DFT results

r2SCAN+rVV10 run on MgAuBi (No. 216) finished: volume per atom = 24.1 Å^3/atom
r2SCAN+rVV10 run on Ti3AlP4 (No. 194) finished: volume per atom = 15.7 Å^3/atom
r2SCAN meta-GGA run on Zn3MoO6 (No. 157) finished: volume per atom = 12.7 Å^3/atom
r2SCAN meta-GGA run on FrDy2AlO5 (No. 3) finished: volume per atom = 15.8 Å^3/atom
r2SCAN+U run on CuPdO2 (No. 141) finished: volume per atom = 11.7 Å^3/atom
DFT (PBEsol) run on V12Cu3Ga4AlN4 (No. 146) finished: volume per atom = 11.3 Å^3/atom
r2SCAN meta-GGA run on MgCo3Zn2 (No. 156) finished: volume per atom = 13.3 Å^3/atom
r2SCAN+rVV10 run on NiS (No. 225) finished: volume per atom = 13.9 Å^3/atom; vs experimental value: NiS (R3m): volume = 13.96 Å³/atom (diffraction)
r2SCAN meta-GGA run on Pd14InTe (P4/mmm) finished: volume per atom = 15.6 Å^3/atom
r2SCAN meta-GGA run on TaMoO (No. 14) finished: volume per atom = 14.4 Å^3/atom
r2SCAN meta-GGA run on LiMn2Pd3 (No. 47) finished: volume per atom = 14.4 Å^3/atom
r2SCAN+rVV10 run on MgAl2Se4 (No. 121) finished: volume per atom = 24.9 Å^3/atom
r2SCAN+U run on La2Cu(SeO3)4 (No. 14) finished: volume per atom = 15.8 Å^3/atom
r2SCAN+rVV10 run on Mn3RuGaSb5 (No. 160) finished: volume per atom = 22.6 Å^3/atom
r2SCAN meta-GGA run on Cs24Al2Si2Sb6P6Te (No. 147) finished: volume per atom = 44.8 Å^3/atom
r2SCAN meta-GGA run on Hf3B (No. 62) finished: volume per atom = 17.9 Å^3/atom
r2SCAN meta-GGA run on ZrTiMn3Ni (No. 160) finished: volume per atom = 15.2 Å^3/atom
HSE06 hybrid DFT run on Y2CoVN4 (No. 12) finished: volume per atom = 11.7 Å^3/atom
r2SCAN meta-GGA run on Nb12MnIr3 (No. 202) finished: volume per atom = 17.0 Å^3/atom
r2SCAN meta-GGA run on Ca2MgBe6Al3P9 (No. 173) finished: volume per atom = 16.9 Å^3/atom
r2SCAN+U+rVV10 run on GeW2O7 (No. 13) finished: volume per atom = 12.4 Å^3/atom
r2SCAN meta-GGA run on BiRuO4 (No. 43) finished: volume per atom = 12.8 Å^3/atom
r2SCAN+U run on MnTi2GeO6 (No. 146) finished: volume per atom = 11.7 Å^3/atom
r2SCAN meta-GGA run on Cr2GeC MAX phase finished: volume per atom = 11.9 Å^3/atom